compound & space group & system & method & result & measured \\
\hline
Pt & Fm-3m, no. 225 & - & PBEsol & DOS within ~0.2 eV of E$_F$ 1.798 states/eV per atom; ⟨v$_F$⟩ 4.246 10⁵ m/s; Voigt–Reuss–Hill shear modulus 65.53 GPa; VRH Young's modulus 182.6 GPa; elastic tensor component C$_{44}$ 78.75 GPa & shear modulus 61 GPa (fcc), Young's modulus 172 GPa (in tension), C44 73.4 GPa (single crystal, 300 K, inelastic X-ray scattering) \\
MgCdZnO3 & Cm & - & PBE & formation enthalpy -1.68 eV atom⁻¹ & - \\
MgZnAl$_4$O$_8$ & F-43m, no. 216 & +1.2% biaxial strain in the (001) plane & PBE & ρ 3.921 g/cm3; average nearest-neighbor distance ⟨d$_{NN}$⟩ 1.932 Å; minimum distance from O to its nearest neighbors 1.923 Å; first-shell O bond distance (max.) 1.982 Å; relative change in the (001) interplanar spacing -1.305 % & - \\
GaAlO3 & R3 & +2.25% biaxial strain in the (0001) plane & GLLB-SC & CBM effective mass 0.36 m_e & - \\